Calculated properties

When a half-Heusler CoMnSb(110) slab (6.2 Å thin film) is calculated with DFT (PBE), the calculated band gap is 0.00 eV.
In the lab, Si0.5Ge0.5 (alloy, amorphous) shows an optical gap of 1.45 eV (film, hydrogenated a-Si,Ge:H, about 50 at.% Ge, glow discharge, Tauc plot). We ran DFT (PBE) on a rhombohedral SiGe(11-20) slab [R3m] (H-passivated thin film, t = 6.0 Å) and found that its calculated band gap is 1.46 eV.
Measurements on SnSSe (alloy, P-3m1) find a band gap of 1.59 eV (nanostructure, diffuse reflectance). When an atomically thin sheet of 1T-SnSSe (2 layers thick) is calculated with r2SCAN+rVV10, the calculated band gap is 1.08 eV.
As measured, bulk AlCuTe2 (chalcopyrite, I-42d) has a band gap of 2.06 eV (300 K). When a chalcopyrite AlCuTe2(110) slab (4.2 Å thin film) is calculated with HSE06 hybrid DFT, the calculated band gap is 2.49 eV.
When MgSnAs2 [R3m] is calculated with revPBE, the calculated band gap is 0.00 eV.
We ran r2SCAN meta-GGA on a trigonal CuNiFe(11-20) slab [P3m1] (6.2 Å thin film) and found that its calculated band gap is 0.00 eV.
We ran PBE+rVV10L on a tetragonal CuZrSiP(100) slab [P4/nmm] (7.1 Å thin film) and found that its calculated band gap is 0.00 eV.
When an orthorhombic Mg3SSeTe(100) slab [Imm2] (8.5 Å thin film) is calculated with DFT (PBEsol), the calculated band gap is 2.15 eV.
In experiments on bulk HfS2 (P-3m1), the band gap is 1.96 eV (indirect). When an atomically thin sheet of 1T-HfS2 (5 layers thick) is calculated with LAK, the calculated band gap is 1.54 eV.
We ran DFT (PBE) on monoclinic Na3SbO4 [P2/c] and found that its calculated band gap is 2.12 eV.
As measured, AlGaO3 (alloy, R-3c) has a band gap of 6.45 eV (film, XPS energy-loss onset). When a rhombohedral AlGaO3(0001) slab [R-3] (17.7 Å thin film) is calculated with HSE06@PBE, the calculated band gap is 5.60 eV.
We ran DFT (PBEsol) on the (11-20) surface of MnNbAs2 [P-3m1] (5.1 Å film) and found that its calculated band gap is 0.00 eV.
When the (100) surface of matlockite-type SrFBr [P4/nmm] (4.2 Å film) is calculated with DFT (PBE), the calculated band gap is 4.76 eV.
When tetragonal Pt2Ge [I4/mmm] is calculated with r2SCAN+D3(BJ)-ATM, the calculated band gap is 0.00 eV.
As measured, bulk InS (orthorhombic, Pnnm) has a band gap of 2.07 eV (4.2 K). We ran HSE06@PBE on an atomically thin sheet of rhombohedral InS [R3m] (1L) and found that its calculated band gap is 2.67 eV.
Experimentally, ZnMgO2 (alloy, P63mc) has a band gap of 4.5 eV (film). When a rhombohedral ZnMgO2(11-20) slab [R3m] (6.5 Å thin film) is calculated with DFT-LDA, the calculated band gap is 1.88 eV.
When a trigonal AlGaAs2(11-20) slab [P3m1] (4.0 Å thin film) is calculated with DFT (PBE), the calculated band gap is 1.91 eV.
When an atomically thin sheet of rhombohedral BiSbTe3 [R3m] (2 layers thick) is calculated with HSE06@PBE, the calculated band gap is 0.69 eV.
When luzonite-type Ga3InP4 is calculated with DFT (PBEsol), the calculated band gap is 1.17 eV.
We ran r2SCAN meta-GGA on an orthorhombic Cu2Co3(001) slab [Immm] (6.3 Å thin film) and found that its calculated band gap is 0.00 eV.
When orthorhombic Ge2As2O [Cmc21] is calculated with DFT (PBE), the calculated band gap is 0.53 eV.
Experimentally, Zn (P63/mmc) has a band gap of 0 eV (a metal, no gap). We ran DFT (PBEsol) on fcc Zn and found that its calculated band gap is 0.00 eV.
We ran HSE06@PBE on a rhombohedral SrBaO2(11-20) slab [R-3m] (7.6 Å thin film) and found that its calculated band gap is 3.03 eV.
In experiments on SiO2 (P42/mnm), the optical gap is 8.75 eV (single crystal, 290 K, optical absorption threshold). We ran HSE06@PBE on rutile-type SiO2 and found that its calculated band gap is 7.54 eV.